monoclinic CsLi2H3O3 in P2_1/m, No. 11, selenium dopant on an oxygen site (SeO) (site 2 of 3), sublattice concentration 1/12 by DFT (PBEsol) → energy of substitution 2.6 eV
monoclinic BaYF5 in C2/c, No. 15, lanthanum dopant on an yttrium site (LaY), sublattice concentration 1/4 by AM05 → energy of substitution 0.3 eV
rhombohedral Mo2O3 in R-3c, No. 167 by hybrid DFT (HSE06) → D(E) averaged from about 0.4 eV below to about 0.4 eV above EF 0.113 states/eV per atom
tetragonal ordered ZrPdAgIn0.5Al0.5 in P-4m2, No. 115, neutral silver vacancy (VAg), periodic cell with 32 atoms by DFT (PBEsol) → D(E) averaged from about 0.4 eV below to about 0.4 eV above EF 0.474 states/eV per atom
orthorhombic La3Cu(1 0 0) surface in Imm2, No. 44, 5.4 Å thin film by DFT (PBEsol) (remark: doubtful) → D(E) averaged from about 0.2 eV below to about 0.2 eV above EF 1.464 states/eV per atom
orthorhombic ordered GeS0.5Se0.5 in Pmn2_1, No. 31 by rev-vdW-DF2 → shear modulus (VRH average) 20.91 GPa, modulus of elasticity (Hill average) 50.75 GPa, νH 0.214
orthorhombic CaCd3O2S2 in Pmm2, No. 25 by DFT (PBEsol) → E_form -1.2 eV/atom
tetragonal Sc3Ir2Cu in P4/mmm, No. 123 by r2SCAN+D3(BJ)+SOC → D(E) averaged from about 0.2 eV below to about 0.2 eV above EF 0.390 states/eV per atom
CuAu-ordered CuInS2 in P-4m2, Re substituting for In, 1 in 8 by B3LYP (remark: doubtful) → calculated widest DOS gap near the Fermi level EF 1.059 eV; vs expt.: undoped CuInS2 (I-42d): band gap = 1.5 eV (optical absorption and thermoreflectance)
trigonal MoPd2Au2(10-10) surface in P-3m1, No. 164, 7.2 Å thin film by r2SCAN+SOC → work function Φ 4.9 eV
tetragonal Na2CrO4(1 0 0) surface in I-42m, No. 121, 13.8 Å thin film by hybrid DFT (HSE06) → surface energy σ 0.3 J m⁻²
orthorhombic InGa2BP4 in Amm2, No. 38 by DFT (r2SCAN) → shear modulus (VRH average) 53.23 GPa, modulus of elasticity (Hill average) 132.8 GPa, νH 0.247, calculated Vickers hardness (empirical relation) 8.037 GPa, polycrystalline longitudinal sound velocity 6.159 km s⁻¹, transverse acoustic velocity vT in polycrystalline form 3.569 km s⁻¹